Computed values

IrRu3 (Imm2), +1.6% biaxial strain parallel to (100), zero out-of-plane strain by DFT (PBEsol) => electronic density of states near the Fermi level (within about 0.2 eV) 0.835 states/eV per atom, Fermi velocity averaged over the Fermi surface 5.780 10⁵ m/s, strain energy 18.00 meV atom⁻¹, avg. in-plane stress (+ = tension) 12.92 GPa
VHfN2 (P4/mmm) by r2SCAN meta-GGA (remark: not the ground state) => electronic density of states near the Fermi level (within about 0.2 eV) 0.332 states/eV per atom, Fermi velocity averaged over the Fermi surface 4.861 10⁵ m/s, degree of spin polarisation around EF 42.63 %, maximum spin magnetic moment on a single atom 1.880 Bohr magnetons
Ni4PdCo5 (P3m1) by r2SCAN+rVV10 => electronic density of states near the Fermi level (within about 0.2 eV) 0.891 states/eV per atom, degree of spin polarisation around EF -68.90 %, maximum spin magnetic moment on a single atom 1.976 Bohr magnetons
orthorhombic Ni3Ta, under uniaxial strain of -2.4% in the [001] direction by DFT (PBEsol) => electronic density of states near the Fermi level (within about 0.2 eV) 0.614 states/eV per atom, strain energy 6.438 meV atom⁻¹, uniaxial normal stress (compression negative) -7.165 GPa
NbLiNCl (P-6m2) by PBE+D3(BJ) => electronic density of states near the Fermi level (within about 0.2 eV) 0.549 states/eV per atom
CaCu5-type Ni5Y, (0001) biaxial strain, ε = +3% by DFT (PBE) => electronic density of states near the Fermi level (within about 0.2 eV) 1.095 states/eV per atom, degree of spin polarisation around EF -20.79 %, maximum spin magnetic moment on a single atom 0.339 Bohr magnetons
Ni6FeMn (Fm-3m), (001) biaxial strain, ε = -0.75% by DFT (PBEsol) => electronic density of states near the Fermi level (within about 0.2 eV) 0.799 states/eV per atom, degree of spin polarisation around EF -30.47 %, maximum spin magnetic moment on a single atom 3.148 Bohr magnetons, strain energy 1.207 meV atom⁻¹, avg. in-plane stress (+ = tension) -2.240 GPa
Sn2Ag5Zr (Pmm2) by LAK => electronic density of states near the Fermi level (within about 0.2 eV) 0.430 states/eV per atom
Pb2SiGe3 (Cm), under uniaxial strain of +3.6% in the [001] direction by rSCAN => electronic density of states near the Fermi level (within about 0.2 eV) 0.087 states/eV per atom
VOCl (Pmmn), -2.4% biaxial strain in the (001) plane, other dimensions held by rev-vdW-DF2 => electronic density of states near the Fermi level (within about 0.2 eV) 0.828 states/eV per atom, degree of spin polarisation around EF 100 %, maximum spin magnetic moment on a single atom 1.865 Bohr magnetons, strain energy 12.42 meV atom⁻¹, avg. in-plane stress (+ = tension) -4.972 GPa; vs experimental value: VOCl (Pmmn): ordered moment = 1.3 μB (for V, roughly, at 2 K, by neutron diffraction, on a powder)
NiPt2Rh (P3m1) by DFT (PBE) => electronic density of states near the Fermi level (within about 0.2 eV) 1.687 states/eV per atom, Fermi velocity averaged over the Fermi surface 2.874 10⁵ m/s, degree of spin polarisation around EF -30.79 %, maximum spin magnetic moment on a single atom 0.893 Bohr magnetons, ħω_p (directional average) 6.418 eV, bare in-plane plasma frequency ωp,ab 6.910 eV
Ti4C3N (Pm-3m), -1.6% biaxial strain in the (001) plane by DFT (PBE) => electronic density of states near the Fermi level (within about 0.2 eV) 0.215 states/eV per atom
ZrNiSi2 (Pmn21), -0.5% biaxial strain in the (010) plane by DFT (PBE) => electronic density of states near the Fermi level (within about 0.2 eV) 0.301 states/eV per atom, strain energy 0.497 meV atom⁻¹, avg. in-plane stress (+ = tension) -1.169 GPa
PdCu5Sn2 (Pm) by DFT (PBEsol) => electronic density of states near the Fermi level (within about 0.2 eV) 0.304 states/eV per atom
RuBiO3 (R3c), under uniaxial strain of -4.5% in the [0001] direction, other dimensions fixed by DFT (PBEsol) => electronic density of states near the Fermi level (within about 0.2 eV) 0.537 states/eV per atom, strain energy 20.84 meV atom⁻¹, uniaxial normal stress (compression negative) -13.25 GPa
In2O (indium suboxide) (Pn-3m) by PBE+D3(BJ) => electronic density of states near the Fermi level (within about 0.2 eV) 0.514 states/eV per atom
Ti2S3Se (P3m1), lattice fixed to that of Mo2S3Se by DFT-LDA => electronic density of states near the Fermi level (within about 0.2 eV) 0.408 states/eV per atom
ReWS3Se (P3m1) by DFT-LDA => electronic density of states near the Fermi level (within about 0.2 eV) 0.507 states/eV per atom, degree of spin polarisation around EF 11.07 %, maximum spin magnetic moment on a single atom 0.399 Bohr magnetons
PdCo (P-6m2) by revTPSS => electronic density of states near the Fermi level (within about 0.2 eV) 0.954 states/eV per atom, Fermi velocity averaged over the Fermi surface 3.539 10⁵ m/s, degree of spin polarisation around EF -71.66 %, maximum spin magnetic moment on a single atom 1.930 Bohr magnetons; vs experimental value: Co0.5Pd0.5 (alloy, Fm-3m): ordered moment = 1.97 μB (for Co, magnetic diffuse neutron scattering)
Pb2FeNbO6 (P4/mmm), +1.6% biaxial strain in the (001) plane by DFT (PBEsol) => electronic density of states near the Fermi level (within about 0.2 eV) 0.348 states/eV per atom, degree of spin polarisation around EF -49.04 %, maximum spin magnetic moment on a single atom 2.997 Bohr magnetons; vs experimental value: unstrained PbFe0.5Nb0.5O3 (alloy, rhombohedral perovskite, R3): ordered moment = 2.55 μB (polycrystal, for Fe, 4.2 K, neutron diffraction)
β-MgPd3 (Pm-3m) by WC => electronic density of states near the Fermi level (within about 0.2 eV) 0.950 states/eV per atom
CuSe, sheet by DFT (PBE) => electronic density of states near the Fermi level (within about 0.2 eV) 0.734 states/eV per atom
NbTa2N3 (P-62m), sheared by +3% between the [1-100] and [11-20] axes by WC => electronic density of states near the Fermi level (within about 0.2 eV) 0.129 states/eV per atom
eta-Hf3N2 by LAK => electronic density of states near the Fermi level (within about 0.2 eV) 0.238 states/eV per atom